WC predicts that the (110) tetragonal Ga2PBi surface in I-42d (10.4 Å film) has an E_vac − E_CBM of 4.09 eV.
HSE03 predicts that the (101) tetragonal CaCu4Zn4 surface in I4/m (7.6 Å film) (remark: doubtful: it includes the strain energy of another functional's geometry) has an E_surf of 1.02 J/m2.
r2SCAN meta-GGA predicts that the (010) orthorhombic TiTe surface in Pnma (11.0 Å film) has an E_surf of 0.85 J/m2.
DFT (PBEsol) gives the (010) orthorhombic ZrNb2C3 surface in Immm (4.5 Å film) a workfunction of 3.27 eV.
MEAM (force field) predicts that MnFe4 in R-3m has a cell volume per atom of 11.8 A^3/atom.
HSE06 hybrid DFT predicts that the (100) tetragonal Zr2AgAl2 surface in P4/mbm (6.6 Å film) has an average DOS within approximately ±0.2 eV of the Fermi level of 0.819 states/eV per atom.
HSE06 hybrid DFT gives the (11-20) surface of ZrTiAs2 in P63mc (5.5 Å film) a calculated band gap of 0.00 eV.
rVV10 gives a free-standing 2D crystal of monoclinic Hf3PtS4Te4 in P2/m (1 layer) a ΔEf of -0.77 eV/atom.
HSE06 hybrid DFT gives substitutional Sn on the Sb site in orthorhombic Cu3SbTe4 in Pmn21 (1 in 4) an average DOS within approximately ±0.4 eV of the Fermi level of 0.202 states/eV per atom.
r2SCAN meta-GGA gives Al substituting for Mg in MgTiGa2 in P4/mmm (1 in 8) an average DOS within approximately ±0.4 eV of the Fermi level of 0.406 states/eV per atom.
DFT-LDA gives orthorhombic Zn3TeSe2 in I212121 a median optical excitation energy of 3.928 eV.
HSE06 hybrid DFT predicts that the (100) surface of In2GaAs3 in Cmc21 (4.1 Å film) has an E_surf of 0.41 J/m2.
HSE06 hybrid DFT predicts that tetragonal Mg3TiNi4 in P4/mmm has an average DOS within approximately ±0.4 eV of the Fermi level of 0.414 states/eV per atom.
DD-PBE0 predicts that a neutral Sc antisite on the Al site in cubic Y3Sc2Al3O12 in Ia-3d (80-atom cell) has a calculated widest DOS gap near the Fermi level EF of 7.253 eV and a calculated gap between the highest occupied and lowest unoccupied levels of 7.253 eV. Experimentally, undoped Y3Sc2Al3O12 (garnet, Ia-3d) has a band gap of 6.0 eV (298 K).
DFT (PBEsol) predicts that substitutional Sn on the Ga site (site 1 of 2) in monoclinic CaGa4O7 in C2/c (1 in 8) has a substitutional energy of 2.28 eV.
rev-vdW-DF2 predicts that orthorhombic Nb5Al in Cmmm (remark: doubtful: it includes the strain energy of another functional's geometry) has a ΔEf of -0.11 eV/atom.
AM05 gives the (100) orthorhombic Mg2Cd3S3Se2 surface in Imm2 (6.2 Å film) a valence band maximum below the vacuum level of 5.41 eV.
HSE06 hybrid DFT predicts that a neutral vacancy on the Ca sublattice (next to 10 Ag and 8 Zn) in orthorhombic Ca2Ag5Zn5 in Pmmm (24-atom cell, from the pure elements) (remark: doubtful: it includes the strain energy of another functional's geometry) has a ΔEf of 2.44 eV.
HSEsol predicts that the (110) tetragonal La4YCu5 surface in P4/mmm (10.0 Å film) has a calculated band gap of 0.00 eV.
DFT (PBEsol) gives trigonal Mo3IrPtAl3 in P3 a cell volume per atom of 14.9 A^3/atom.
DFT (PBEsol) predicts that substitutional P on the Si site (site 13 of 13) in monoclinic Ge2Si13C in Cm (1 in 39) has an average DOS within approximately ±0.4 eV of the Fermi level of 0.087 states/eV per atom.
DFT-LDA predicts that a (100) film of Y2Ge3N4O3 (about 8 Å thick (on the ordered crystal's own axes), with Sb for the outermost N) has a valence band maximum below the vacuum level of 4.06 eV.
MS-PBEl predicts that the (110) surface of HfSeTe in F-43m (11.0 Å film) has an E_vac − E_CBM of 4.99 eV.
DFT (PBEsol) gives the (001) surface of GeSi5 in P2/c (12.3 Å film, hydrogen-capped) a slab thickness between the outermost non-H nuclei of 10.81 angstrom and a closest contact distance among atoms other than hydrogen of 2.336 angstrom.
r²SCAN+D3(BJ) predicts that a sheet of ZrPt2S6 in C2/m (2 layers) (remark: doubtful: the cells may differ in a second way, such as a distortion that only some of them made, so their differences needn't come from the stated change) has a valence band maximum below the vacuum level of 6.22 eV.
DFT (PBEsol) gives CePdGa6 in P4/mmm a unit cell dimension a of 4.313 angstrom and a lattice parameter c of 7.788 angstrom. When it is measured, a = 4.35, c = 7.922 Å (single crystal, single-crystal X-ray diffraction).
DFT (PBEsol) gives a neutral Pd antisite on the Ag site in tetragonal ZrPd5Ag2 in I4/mmm (32-atom cell) an average DOS within approximately ±0.4 eV of the Fermi level of 0.377 states/eV per atom.
BEEF-vdW predicts that Li substituting for Mg in BaMgCuAs2 in I-4m2 (1 in 5) has an average DOS within approximately ±0.4 eV of the Fermi level of 0.475 states/eV per atom.
PET-OMat-S+D3(BJ) (machine-learned potential) gives a neutral Te antisite on the S site in a sheet of InGaSTe (36-atom cell, from the pure elements) a ΔEf of 0.58 eV.
r²SCAN+SOC gives the (100) surface of CuGe2As3 in Imm2 (7.9 Å film) a workfunction of 4.93 eV.
DFT (PBEsol) gives monoclinic BaLaFeBiO6 in Cm an average DOS within approximately ±0.4 eV of the Fermi level of 0.294 states/eV per atom, a spin polarization near the Fermi level of -11.82 % and a maximum atom-resolved spin moment of 3.292 Bohr magnetons.
r²SCAN+D3(BJ) predicts that monoclinic Hf2PtS2Te2Se2 in Cm has a ΔEf of -1.03 eV/atom.